PET-MAD-S 1.6 (machine-learned potential) run on hexagonal InMo₃Se₃ (P6₃/m, hexagonal) finished: E_form = -0.52 eV/atom
PBEsol run on 6R-CaSi2 (R-3m), (11-20) surface, 3.9 Å film finished: workfunction = 3.64 eV
PBE run on monoclinic Ge₃Si₃N₈ (Cc, monoclinic) finished: G_VRH = 107.0 GPa, Young's modulus E in the Hill approximation = 269.7 GPa
PBE run on HgSO₄, Al_Hg defect in a sheet, sublattice concentration 1/4 finished: net spin magnetic moment per cell = 1 Bohr magnetons
LDA run on hexagonal Al₅Co₂ (P6₃/mmc, hexagonal), Zn_Al defect (next to 10 Al and 3 Co), sublattice concentration 1/20 (remark: doubtful: the average over energy may be far from the value at the Fermi level itself, and can even change the other way) finished: average DOS within approximately ±0.4 eV of the Fermi level = 0.363 states/eV per atom
SevenNet-0 (machine-learned potential) run on delafossite CuYO2 (R-3m), (11-20) surface, 7.0 Å film finished: surface formation energy = 0.88 J/m^2
PBE run on orthorhombic Sn₂SSe (Pmn2₁, orthorhombic) finished: mean atomic volume = 27.0 Å³ per atom
HSE06@PBE run on monoclinic MgGeO₃ (C2/m, monoclinic), V_O⁰ defect (next to 1 Ge and 2 Mg), 30-site supercell finished: calculated widest band gap in the vicinity of the Fermi level = 4.032 eV, calculated HOMO-LUMO energy gap ΔEHL = 4.032 eV; vs experimental value: undoped MgGeO3 (Pbca): optical gap = 5.68 eV (polycrystal, 295 K, diffuse reflectance)
PBEsol run on rock salt TiN (110) (Fm-3m, cubic), 4.5 Å thick film finished: average DOS within approximately ±0.2 eV of the Fermi level = 0.545 states/eV per atom
PBE+D3(BJ) run on 2H-WSSe (P63mc), sheet, 3 layers (remark: doubtful) finished: ionisation energy = 5.65 eV
PBEsol run on monoclinic ReMoW₂S₈ (Pm, monoclinic), 2D sheet, number of layers: 1 finished: workfunction = 4.06 eV
LDA run on monoclinic GaInSc₂Y₂N₆ (C2, monoclinic) finished: average electron effective mass = 0.39 m0
PBEsol run on Al2SnO5 (Cmcm) finished: E_form = -2.50 eV/atom
HSE06@PBE run on delta-GaSe (P63mc), sheet, 1 layer finished: E_vac − E_CBM = 3.43 eV; vs experimental value: GaSe (phase not stated): electron affinity = 3.35 eV
LDA+U run on MnCo2ZnF8 (Pm) (remark: doubtful: the cell isn't fully relaxed) finished: mean atomic volume = 11.0 Å³ per atom
r²SCAN run on cubic Cd₄H₅F₃ (P-43m, cubic) (remark: doubtful) finished: calculated band gap = 1.37 eV
B3LYP run on cubic SnZrBa₂O₆ (Fm-3m, cubic), Sn_Zr⁰ defect, 40-site supercell finished: calculated widest band gap in the vicinity of the Fermi level = 4.468 eV, calculated HOMO-LUMO energy gap ΔEHL = 4.468 eV; vs experimental value: undoped BaZr0.5Sn0.5O3 (alloy, Pm-3m): band gap = 4.2 eV (UV-vis diffuse reflectance at room temperature)
PBE run on rhombohedral AlIn₃O₆ (R3, rhombohedral) finished: E_form = -1.87 eV/atom
PBEsol run on HfTa2Nb3N6 (Pm), neutral Ta-on-Nb antisite (site 2 of 3), 24-atom cell finished: average DOS within approximately ±0.4 eV of the Fermi level = 0.271 states/eV per atom
r²SCAN run on orthorhombic GaIn₂P₂As (010) (Imm2, orthorhombic), 18.4 Å thick film finished: E_vac − E_CBM = 4.00 eV
PBE run on tetragonal PtGe₄ (P4/nbm, tetragonal) finished: calculated band gap = 0.00 eV
rev-vdW-DF2 run on orthorhombic PbBr₂ (Cmce, orthorhombic), 2D sheet, 3L finished: E_vac − E_CBM = 4.50 eV
MACE-MPA-0 (machine-learned potential) run on trigonal AlGa₃P₃As (P3m1, trigonal), Al_P⁰ defect (next to 1 Al and 3 Ga), relative to the pure elements, supercell of 32 atoms finished: E_f = 2.18 eV
PBEsol run on cubic Cs₂SeBr₆ (111) (Fm-3m, cubic), 6.2 Å thick film finished: calculated band gap = 2.16 eV